DFT results

| compound | space group | system | functional | remark | result | observed |
|---|---|---|---|---|---|---|
| Hf₃Ni₂Si₃ | Cmcm | (010) surface plane, spin polarisation off | LDA | - | specific surface energy 2.32 J m-2 | - |
| Y₂TlPb₃ | Amm2 | (115) surface plane | r²SCAN | - | specific surface energy 0.72 J m-2 | - |
| CdGa₂SnAs₄ | I4̄2m | - | r2SCAN+rVV10 | - | formation energy from the elements -0.29 eV per atom | - |
| CdZn₂O₃ | Cc | - | the study of doping limits (r2SCAN, against HSE06's band edges) | - | n-type doping limit below the CBM -1.978 eV; E_pin(p-type) − E_VBM 0.20 eV | - |
| Zr₂Co₂In | P4/mbm | (100) surface plane | r²SCAN | - | electron work function 3.66 eV | - |
| argyrodite-type Ag₇AsS₆ | - | - | r²SCAN | - | calculated smallest valence-to-conduction band separation at the same k-point 0.83 eV | - |
| alpha-manganese molybdate | - | - | r2SCAN+U, with faces that a learned potential relaxed and DFT didn't | - | formation energy of a 5 nm nanoparticle from MLIP-relaxed slabs (no DFT relaxation) -1.997 eV per atom | - |
| monoclinic zinc molybdate | - | - | r²SCAN | - | V/N 10.9 Å3/atom | ZnMoO4 (P-1): volume = 14.27 Å³/atom (diffraction) |
| SnSb₂Te₄ | R3m | (101̄7) surface plane | r2SCAN+rVV10 | - | specific surface energy 0.40 J m-2 | - |
| bismuth dioxide | C2/c | - | r2SCAN for the defects, against the other code's G0W0 band edges | - | p-type doping limit above the G0W0 VBM 1.05 eV; E_CBM(G0W0) − EF at the n-type doping limit -0.26 eV | - |
| Ta₄NbMo₃ | Pmmm | - | r²SCAN | - | total magnetic moment per atom 0.00 μB per atom | - |
| Hf5Si4 | P41212 | - | SCAN | - | total magnetic moment per atom 0.00 μB per atom | - |
| lanarkite-type dilead molybdate | - | neutral O-site vacancy | r2SCAN+rVV10 with the RPA's correction | - | V_O formation energy (RPA-corrected) 4.35 eV | - |
| TaGe2 | P6222 | - | r2SCANh | - | total magnetic moment per atom 0.00 μB per atom | - |
| InAsTe | Pnma | - | r2SCAN+rVV10 | - | total magnetic moment per atom 0.00 μB per atom | - |
| BaTiSi3O9 | P-6c2 | no spin | r2SCAN+U | - | density ρ 3.65 g cm⁻³ | BaTiSi3O9 (benitoite, P-6c2): density = 3.7 g/cm³ |
| CsCl-type uranium antimonide | - | (110) surface plane | RPBE | - | RPBE adsorption energy of H -0.16 eV; adsorption energy of OH calculated with the RPBE functional -1.27 eV; ΔE(*H) − ΔE(*OH) (GGA-RPBE) 1.11 eV | - |
| LaPdSb₂ | P4/nmm | compare: mixture | LDA against the same mixture relaxed again | - | formation energy with respect to competing phases (LDA) -19 meV atom⁻¹ | - |
| Ca₃EuO₄ | P4/mmm | - | r²SCAN | - | formation energy from the elements -3.14 eV per atom | - |
| MnCo₅Al₄ | P4/mmm | (110) surface plane | r²SCAN | - | fluorine adsorption energy calculated with the r²SCAN functional -1.15 eV | - |
| barium pyrovanadate | P1̄ | neutral vanadium-site vacancy, at the V-rich extreme | r2SCAN+U | - | E_form 10.11 eV | - |
| Bi2TiO5 | P21 | no spin | r²SCAN | - | density ρ 7.12 g cm⁻³; atomization energy per atom 4.96 eV per atom | - |
| SrNiAl₂ | Cmcm | - | r²SCAN | - | calculated VBM–CBM gap 0.00 eV | - |
| γ-yttrium disilicate | - | H at an interstitial site | derived from the study of a defect (r2SCAN, against HSE06's band edges), and from the study of self-trapping (r2SCAN, with the carrier's self-interaction removed) | - | energy cost of replacing a hole with a proton -1.28 eV | - |
| YMg₂Pd₅ | I4/mmm | (114) surface plane | r²SCAN | - | carbon adsorption energy calculated with the r²SCAN functional 2.68 eV; adsorption energy of CH₃ calculated with the r²SCAN functional 0.54 eV; r2SCAN adsorption energy of C relative to that of CH₃ 2.14 eV | - |
| CaZrMo(PO₄)₃ | R3c | (011̄2) surface plane | r2SCAN+U | - | specific surface energy 0.93 J m-2 | - |
| Fe5Ni6Si | C2/m | - | r²SCAN | - | B0 194 GPa | - |
| Hf₂₀Ag₃AuSn₁₂ | P3̄1m | - | r²SCAN | - | total magnetic moment per atom 0.00 μB per atom | - |
| ordered InAs₀.₇₅P₀.₂₅ | P4̄3m | Cu at an interstitial site | r2SCAN+rVV10 | may include the filling of a band | binding energy (BE) of one additional Cu atom -1.83 eV | - |
| Na6Pb3P4S16 | R3m | - | HSE06 | - | calculated smallest valence-to-conduction band separation at the same k-point 3.30 eV; calculated SOC-corrected band gap 2.88 eV | Na6Pb3P4S16 (β, cubic): band gap = 2.57 eV |
| beta-zirconium monosilicide | - | face: (0 1 0) | r²SCAN | - | (010) surface energy (lowest-energy termination) 2.00 J m-2; (010) work function for the energetically most favorable termination 3.27 eV | - |
| Nb₄WSi₃ | I4/mcm | (411) surface plane | r²SCAN | - | electron work function 4.16 eV | - |